Calculated properties

1. Pd2Ag2Al (I4/mmm), +1.5% shear strain between [100] and [001]: hybrid DFT (HSE06) calculated E_g 0.00 eV
2. potassium gallium iodide (K₄GaI₅) (I4): WC calculated E_g 2.92 eV
3. aluminum gallium nitride (AlGa₂N₃) (Imm2): DFT (PBEsol) calculated E_g 2.42 eV [expt.: AlGa2N3 (alloy, P63mc): band gap 4.09 eV (film, photoluminescence peak)]
4. cadmium zinc selenide (CdZn₃Se₄) (Pmm2): sX-LDA calculated E_g 1.89 eV [expt.: CdZn3Se4 (alloy, F-43m): band gap 2.46 eV (film, 15 K, photoluminescence)]
5. Si1 Sn1 (R3̄m), +0.5% [0001] uniaxial strain: hybrid DFT (HSE06) calculated E_g 0.00 eV
6. P2 Se1 (P2₁/m), -1.5% (001) biaxial strain: rSCAN calculated E_g 0.27 eV
7. La3P2Se (Immm), on the lattice of La3P2S: hybrid DFT (HSE06) calculated E_g 0.00 eV
8. LuScZnIn intermetallic (I4/mmm), +3% (110) biaxial strain: hybrid DFT (HSE06) calculated E_g 0.00 eV
9. Ag2 Ba2 La2 S5 Se1 (Cm), fixed Sr₂La₂Ag₂SeS₅ cell: hybrid DFT (HSE06) calculated E_g 1.88 eV
10. Mo1 S2 Se6 Ti2 W1 (Pmm2), -2% (010) biaxial strain: rVV10 calculated E_g 0.00 eV
11. lead cadmium selenide (PbCd₄Se₅) (Imm2): DD-RSH-CAM+SOC calculated E_g 2.13 eV
12. K4IClBr2 (I-4), +2.25% biaxial strain in the (001) plane: evGW0@r²SCAN calculated E_g 7.16 eV